When ordered Mg₀.₄Zn₀.₆S₀.₂Se₀.₈ (R3m) (+1.5% biaxial strain in the (10-10) plane) is calculated with r2SCAN, the electron effective mass is 0.17 mₑ.
We ran r2SCAN on MgIrSn₂ (Cmcm) and found that its crystal density is 9.236 g/cm^3, its ⟨dNN⟩ is 2.752 Å, its lattice parameter along the a axis is 4.076 Å, its unit-cell parameter b is 9.849 Å, its length of lattice vector c is 8.132 Å and its mean Mg-site bond distance (CN = 13) is 3.201 Å.
We ran r2SCAN on LiNi₂Al (P4/mmm) (remark: doubtful) and found that its length of lattice vector c is 5.567 Å.
Experimentally, AgInSe2 (chalcopyrite, I-42d) has a bulk modulus of 42 GPa. When silver indium selenide (AgInSe₂) (P4₂/m) is calculated with SevenNet-0 (machine-learned potential), the bulk modulus B is 5 GPa.
When ordered YTi₀.₅Hf₁.₅Ir₃ (Immm) is calculated with MACE-MPA-0 (machine-learned potential), the GH is 36.69 GPa, the E_Hill is 102.2 GPa, the polycrystalline Poisson's ratio ν (Hill average) is 0.392, the longitudinal sound velocity vl (polycrystalline) is 3.755 km/s, the transverse sound velocity vt of the polycrystalline aggregate is 1.580 km/s and the Debye temperature from elastic wave velocities is 202.9 K.
When TaTiCo₆ (Pmm2) is calculated with r2SCAN (remark: doubtful), the crystal density is 10.02 g/cm^3, the ⟨dNN⟩ is 2.423 Å, the lattice parameter along the a axis is 4.173 Å, the unit-cell parameter b is 4.938 Å, the length of lattice vector c is 4.685 Å and the mean Ti-site bond distance (CN = 12) is 2.606 Å.
We ran LDA+U on Ag₂Co₂TeO₆ (C2/m) and found that its total magnetic moment per atom is 0.55 Bohr magnetons per atom.
We ran r2SCAN-L on Au2HgSiSSe3 (Cm) and found that its enthalpy of formation is -0.19 eV per atom.
When C₄H₉N₅ (C2/c) (-1.5% biaxial strain in the (001) plane, other dimensions held) is calculated with SG4, the electron effective mass is 4.42 mₑ.
We ran PBEsol on Fe₅Pt₂PdNi₂ (P4/mmm) and found that its calculated electronic band gap is 0.00 eV.
We ran MS2 on Pb₂FeNbO₆ (Fm3̄m) (remark: not the ground state; doubtful) and found that its V/N is 12.0 Å³ per atom.
When dimorphite (tetraarsenic trisulfide) (+1% biaxial strain in the (001) plane) is calculated with DD-r2SCANH, the calculated Eg^dir is 3.605 eV.
When NaGaAsH (P63mc) (on the lattice of NaGaPH) is calculated with r2SCAN, the calculated electronic band gap is 1.85 eV.
We ran rev-vdW-DF2 on ordered GaTe₀.₂₅Se₀.₇₅ (P6₃mc) (+1% uniaxial strain along [1-100]) and found that its lattice parameter along the a axis is 3.903 Å, its length of lattice vector c is 32.32 Å, its crystal density is 5.042 g/cm^3, its ⟨dNN⟩ is 2.495 Å, its distance from tellurium to the closest atom in its first coordination shell is 2.631 Å and its first-shell Te bond distance (max.) is 2.635 Å.
When MgHg₂Zn₃Te₆ (Pmm2) (at 2 GPa) is calculated with r2SCAN, the electron effective mass is 0.10 mₑ.
When zirconium silicon sulfide (ZrSiS) (P4/nmm) (-3% biaxial strain in the (110) plane) is calculated with r2SCAN, the total energy per atom referenced to zero strain is 33.30 meV per atom and the avg. in-plane stress (+ = tension) is -11.16 GPa.
We ran HSE06 on Nb₄Co₃Ni₃Cu₂ (Pm) (+0.8% biaxial strain in the (001) plane) and found that its total energy per atom referenced to zero strain is 1.680 meV per atom and its avg. in-plane stress (+ = tension) is 2.707 GPa.
When ordered Zr₀.₈₇₅Ti₀.₁₂₅Si (Cm) is calculated with r2SCAN, the enthalpy of formation is -0.95 eV per atom.
When C₂H₁₈HgN₂O₁₂S₂ (P1̄) (at 1 GPa) is calculated with HSE06+D3(BJ), the electron effective mass is 1.29 mₑ.
We ran r2SCAN+D3(BJ) on beta-gallium(II) sulfide (P6₃/mmc) (+1.5% uniaxial strain along [11-20], other dimensions held) and found that its directionally averaged hole effective mass (harmonic mean) is 0.486 mₑ, its total energy per atom referenced to zero strain is 1.677 meV per atom and its uniaxial stress σ (positive in tension) is 1.833 GPa.
We ran AM05 on Ga₂SSe₂ (C2/m) (remark: doubtful: the gap is so narrow that the bands may be inverted) and found that its electron effective mass is 0.40 mₑ.
We ran MACE-MPA-0 (machine-learned potential) on ZrCrSi₄C₆ (Pmm2) and found that its V/N is 11.3 Å³ per atom.
Measurements on ScAlO3 (Pnma) find a transverse speed of sound of 4.86 km/s (polycrystal, bulk density 4.15 g/cm3). Measurements on ScAlO3 (perovskite, Pnma) find a shear modulus of 140 GPa (isotropic aggregate) and a longitudinal speed of sound of 10.08 km/s (isotropic aggregate value). When scandium aluminate (ScAlO₃) (P2₁/m) is calculated with MACE-MPA-0 (machine-learned potential), the GH is 72.16 GPa, the E_Hill is 184.9 GPa, the polycrystalline Poisson's ratio ν (Hill average) is 0.281, the longitudinal sound velocity vl (polycrystalline) is 8.519 km/s, the transverse sound velocity vt of the polycrystalline aggregate is 4.699 km/s and the Debye temperature from elastic wave velocities is 677.4 K.
When AgCu₅P (P4/mmm) (+2.4% biaxial strain in the (100) plane) is calculated with WC, the electronic DOS in a window of about ±0.2 eV centered on the Fermi energy is 0.358 states/eV per atom.
We ran r2SCAN-L on KTlZn₂P₂ (P3̄m1) and found that its enthalpy of formation is -0.36 eV per atom.
We ran PBEsol on In₂BP₂As (I4̄m2) (remark: without LO-TO splitting) and found that its highest optical phonon frequency at Γ is 577 cm-1.
We ran r2SCAN-L on Mg₂HgO₃ (P2/m) (on the lattice of Mg2CdO3) (remark: doubtful: the gap is so narrow that the bands may be crossed or inverted) and found that its calculated Eg^dir is 0.235 eV.
When C12H8AgN5O3 (C2) at ambient pressure is measured, the volume is 11.46 Å³/atom (293 K, diffraction). We ran r2SCAN+D3(BJ)-ATM on C₁₂H₈AgN₅O₃ (C2) (at 4 GPa) and found that its V/N is 9.1 Å³ per atom.
We ran PBEsol on PbSiCSn (Pmm2) and found that its electronic DOS in a window of about ±0.2 eV centered on the Fermi energy is 0.277 states/eV per atom.
When FePd₅ (P4/mmm) is calculated with AM05, the total magnetic moment per atom is 0.71 Bohr magnetons per atom.
When W₂Au₁₀Zn₃Pd (Amm2) (-1.5% biaxial strain in the (001) plane) is calculated with r2SCAN, the electronic DOS in a window of about ±0.4 eV centered on the Fermi energy is 0.449 states/eV per atom, the total energy per atom referenced to zero strain is 3.083 meV per atom and the avg. in-plane stress (+ = tension) is -2.007 GPa.
We ran r2SCAN on ordered Zn₀.₅Cd₀.₅S₀.₇₅Se₀.₂₅ (Pmm2) and found that its directionally averaged hole effective mass (harmonic mean) is 0.350 mₑ and its median optical transition energy is 6.214 eV.